Computed values

Within LC-ωPBE, WS2 (No. 187) (-0.75% biaxial strain in the (0001) plane) is found to have a computed VBM–CBM gap of 5.94 eV. As measured, WS2 (P-6m2) has a band gap of 2.38 eV (film, 1 layer, 300 K, scanning tunnelling spectroscopy).
SiSeS (No. 57) (Pbcm order with 67% unlike pairs) was studied in rev-vdW-DF2, where its computed VBM–CBM gap equals 1.87 eV.
CO2 (No. 136) was studied in rVV10, where its computed VBM–CBM gap equals 6.16 eV.
WCo5 (Cmmm) was studied in BLYP, where its computed VBM–CBM gap equals 0.00 eV.
Within sX-LDA, RbKCsP (No. 186) (remark: doubtful: the gap is so narrow that the bands may be crossed or inverted) is found to have a computed VBM–CBM gap of 0.04 eV.
Cd2HfTiO6 (No. 146) (+1.5% uniaxial strain along [0001]) was studied in DFT-HSE06, where its computed VBM–CBM gap equals 4.57 eV.
Within DFT-HSE06, V3GeO8 (No. 71) (remark: doubtful) is found to have a computed VBM–CBM gap of 2.02 eV.
Mg2Cd2S3Se (No. 5) was studied in MN12-SX, where its computed VBM–CBM gap equals 2.71 eV.
Hf2TlN (No. 160) was studied in DFT-PBEsol, where its computed VBM–CBM gap equals 0.00 eV.
rock-salt TiC (No. 225) (-0.5% uniaxial strain along [110]) was studied in DFT (LDA), where its computed VBM–CBM gap equals 0.00 eV.
MgZr3C2 (No. 194) was studied in DFT-HSE06, where its computed VBM–CBM gap equals 0.00 eV.
Within DFT-HSE06, Ba3Cu6SiGe2 (No. 12) (+2.25% biaxial strain in the (001) plane, other dimensions held) is found to have a computed VBM–CBM gap of 0.00 eV.
CsZnCdBO3Cl2 (No. 146) (at 0.5 GPa) was studied in PBEsol0, where its computed VBM–CBM gap equals 5.51 eV.
Within DFT-HSE06, B4Al3Sb4As3 (Imm2) is found to have a computed VBM–CBM gap of 0.00 eV.
Within SCC-DFTB+LJ (tight binding), chrysene (C18H12) (at 0.5 GPa) is found to have a computed VBM–CBM gap of 2.89 eV. In experiments on C18H12 (C2/c) at ambient pressure, the optical gap is 3.3 eV (20 K, transmission EELS).
FePd4Au (No. 47) (spins up-up-down-down) was studied in WC, where its computed VBM–CBM gap equals 0.00 eV.
Within r2SCAN+rVV10, C4H12Br4FeAs (No. 216) (at 1 GPa) is found to have a computed VBM–CBM gap of 1.74 eV.
Xe (No. 225) (started as fcc) was studied in MS0, where its computed VBM–CBM gap equals 7.06 eV. Experiment gives Xe (fcc, Fm-3m) a band gap of 9.3 eV.
Ca4ZnPb2 (No. 166) (on the lattice of Ca4HgPb2) was studied in DFT-HSE06, where its computed VBM–CBM gap equals 0.00 eV.
CoAuCuSn3 (No. 164) was studied in DFT-PBEsol, where its computed VBM–CBM gap equals 0.00 eV.
Within M06-2X, K5PdAgO2 (P4/mmm) (+1% uniaxial strain along [001]) (remark: doubtful) is found to have a computed VBM–CBM gap of 2.95 eV.
Within r2SCAN+rVV10, beta-SnSe (-1.5% biaxial strain in the (001) plane) is found to have a computed VBM–CBM gap of 0.24 eV. When unstrained SnSe (Pnma) is measured, the band gap is 0.9 eV (approximate).
Within DFT-HSE06, V5Se2S2 (No. 12) is found to have a computed VBM–CBM gap of 0.00 eV.
TaS2 (No. 136) was studied in DFT-r2SCAN, where its computed VBM–CBM gap equals 0.00 eV.